DFT results

GeO18Ta2Zr6 (P21, #4) by r²SCAN → formation energy -3.35 eV per atom
AlBiCaO6Ti (R3, #146), (01-12) slab by r²SCAN → surface energy 1.08 J/m²
LiCu4Sb (F-43m) by PBEsol → volume 13.7 Å³ per atom
Au2InSc (P4/mmm, #123) by r²SCAN → theoretical band gap 0.00 eV
RaWS4 (I41/acd) by HSE06 → theoretical band gap 2.85 eV
As2O6Sn (P-31m, #162) by r²SCAN → magnetic moment 0.00 μB per atom
Au3Ir4PtTi8Zn2 (Amm2, #38) by r²SCAN → volume 15.6 Å³ per atom
In2O6W (P321, #150) by HSE06 → formation energy -1.83 eV per atom
Cu2Mo4O13 (P-1, #2), (111) slab by r²SCAN → surface energy 0.33 J/m²
LiNa3Nb4O12 (R-3, #148) by PBEsol → formation energy -2.56 eV per atom
Ag10Hg3In3 (P-3m1, #164) by r²SCAN → formation energy -0.01 eV per atom
barium carbodiimide (R-3m, #166) by HSEsol → theoretical band gap 3.98 eV
BaO4Pt2 (P-1, #2) by r²SCAN → magnetic moment 0.01 μB per atom
Cl10Mo6S14Zn (R3m, #160) by r2SCAN+D4 → formation energy -0.91 eV per atom
TlAuS2 (Pnnm) by HSE06 → theoretical band gap 0.77 eV
Cu2La2Ni (Cmcm, #63) by r²SCAN → formation energy -0.21 eV per atom
Al3VZr2 (R-3m, #166) by r2SCAN, harmonic → lowest optical phonon at Γ (negative if imaginary) by r2SCAN 161 cm⁻¹, highest phonon at Γ without the LO shift by r2SCAN 464 cm⁻¹, lowest phonon among the waves that double the cell (negative if imaginary) by r2SCAN 120 cm⁻¹, most imaginary phonon (negative, or 0 if there is none) by r2SCAN 0 cm⁻¹, top of the phonon spectrum by r2SCAN 464 cm⁻¹, mean phonon frequency by r2SCAN 227 cm⁻¹
AlGe2Se (P-3m1) by HSE06 → theoretical least direct gap 1.09 eV
beta-copper(I) gallium oxide by r2SCAN+rVV10 → volume 11.6 Å³ per atom; vs expt.: volume 11.90 Å³/atom (293 K, diffraction)
La5NSe4 (I4/m, #87) by r²SCAN → bulk modulus 75 GPa
ZnIn2GeN4 (Pna21) by r²SCAN → electronic permittivity by r2SCAN 6.76
Nb5Sb4 (I4/m, #87), (110) slab by r²SCAN → adsorption energy of whole H2 in r2SCAN -0.34 eV
Cu2Mg8S9 (P-31m) by r2SCAN+rVV10 → shear modulus 46 GPa, Young's modulus 116 GPa
Mo2Te6W (Pmn21, #31) by r2SCAN+rVV10 → magnetic moment 0.00 μB per atom